DFT results

| compound | space group | case | method | remark | result | lab value |
|---|---|---|---|---|---|---|
| La₄Cu₂LiZnSi₄ | Imm2, no. 44 | - | HSE06 | - | mean density of states in a window of roughly ±0.4 eV centred on E_F 0.416 states/eV per atom | - |
| Cs₃KAg₄O₄ (cesium potassium silver oxide) | P1, no. 1 | - | PBEsol | - | softest optical mode frequency at q = 0 (negative if unstable) 24.40 1/cm; orientationally averaged electronic relative permittivity ε_r,∞ 3.739; n_avg (long-wavelength limit, mean over directions) 1.934 | - |
| Li₂LaAgI₆ (lithium lanthanum silver iodide) | P3̄m1, no. 164 | - | vdW-DF3-opt1 | - | volume per atom 50.1 A^3/atom | - |
| Rb₂TlI₃ (rubidium thallium iodide) | Immm, no. 71 | (001) in-plane biaxial strain of -0.75% | PBEsol | without LO-TO splitting | ω_max(Γ) 94 1/cm | - |
| AuNiO₂ (gold nickel oxide) | P6₃/mmc, no. 194 | with the lattice vectors of AuRhO₂ | r²SCAN | - | mean density of states in a window of roughly ±0.2 eV centred on E_F 0.475 states/eV per atom; spin polarization P close to the Fermi level 71.12 %; largest atomic spin magnetic moment 1.241 Bohr magnetons | - |
| Cu-Au-Ag-In compound CuAuAgIn | I4̄m2, no. 119 | - | HSE06 | - | E_form -0.11 eV/atom | - |
| Hf₂Ge (hafnium germanide) | I4/mcm, no. 140 | +4.5% [100] uniaxial strain | PBEsol | - | computed band gap E_g 0.00 eV | unstrained Hf2Ge (I4/mcm): band gap 0 eV (metallic, no gap) |
| Ba₂HfZrO₆ (barium hafnium zirconium oxide) | Fm3̄m, no. 225 | at a pressure of 10 GPa | HSE06 | - | computed E_g^dir 5.045 eV | - |
| LuSc₂InN₄ (lutetium scandium indium nitride) | I4/mmm, no. 139 | - | LAK | doubtful: it includes the strain energy of another functional's geometry | E_form -1.48 eV/atom | - |
| Fe2NiGa | F-43m | - | r2SCAN+rVV10 | - | mean density of states in a window of roughly ±0.2 eV centred on E_F 0.463 states/eV per atom; average v_F 4.586 10⁵ m/s; spin polarization P close to the Fermi level -20.60 %; largest atomic spin magnetic moment 2.867 Bohr magnetons | - |
| Hf-Pt-Al compound HfPtAl | P6₃/mmc, no. 194 | - | HSE06 | - | softest optical mode frequency at q = 0 (negative if unstable) -68.88 1/cm | - |
| Ca₂BiBr (calcium bismuth bromide) | R3̄m, no. 166 | - | PET-MAD-S 1.6 (machine-learned potential) | - | E_form -1.53 eV/atom | - |